Computed values

## Co [Fmmm]
MACE-MPA-0 (machine-learned potential) results
remark: not the ground state; doubtful: it relaxed to a cell whose proportions differ from the given one's by over 8%
volume per atom: 11 Å³/atom
experiment: Co (Fm-3m): volume 11.13 Å³/atom (diffraction)

## SnZnO2 [P-6m2]
GGA-PBE results
volume per atom: 16 Å³/atom

## alpha-berlinite (AlPO4)
MACE-MPA-0+D3(BJ) (machine-learned potential) results
volume per atom: 13 Å³/atom
experiment: volume 12.89 Å³/atom (diffraction)

## hcp K [P63/mmc]
GGA-PBEsol results
volume per atom: 71 Å³/atom
experiment: K (Im-3m): volume 75.62 Å³/atom (diffraction)

## intermetallic Ag2CuSn [Pmn21], at 8 GPa
GGA-PBEsol results
volume per atom: 16 Å³/atom

## K2NiF4-type Ba2RuO4 [I4/mmm], +1% uniaxial strain along [100]
GGA-PBEsol results
volume per atom: 15 Å³/atom

## aluminum tantalum niobium oxide Al2TaNbO8 [Cm], -1% biaxial strain in the (001) plane
PET-MAD-S 1.6+D3(BJ) (machine-learned potential) results
volume per atom: 12 Å³/atom

## scandium bismuth aluminum oxide ScBiAl2O6 [I-42m], at 10 GPa
SevenNet-0 (machine-learned potential) results
volume per atom: 10 Å³/atom

## BeZnSTe [Cm], -1.6% biaxial strain in the (001) plane
r²SCAN results
volume per atom: 20 Å³/atom

## indium chromium oxide InCrO3 [R3c], -1% biaxial strain in the (11-20) plane
GGA-PBE results
volume per atom: 11 Å³/atom

## CuNiSe2 [P3m1], +1% biaxial strain in the (0001) plane
GGA-PBEsol results
volume per atom: 18 Å³/atom

## GeSi2O6 [C222], at 3 GPa
LDA results
volume per atom: 14 Å³/atom

## scandium iron vanadium oxide ScFe2VO6 [Cmc21]
PBE+U results
volume per atom: 12 Å³/atom

## niobium molybdenum selenide NbMo2Se4 [C2/m], +1% uniaxial strain along [001]
GGA-PBEsol results
volume per atom: 18 Å³/atom

## Si5Ge3Sn2 [R3m], -2.4% uniaxial strain along [0001]
GGA-PBEsol results
volume per atom: 23 Å³/atom

## Al2AsP [P-4m2], -1.5% uniaxial strain along [001]
PET-OMAD-S (machine-learned potential) results
volume per atom: 22 Å³/atom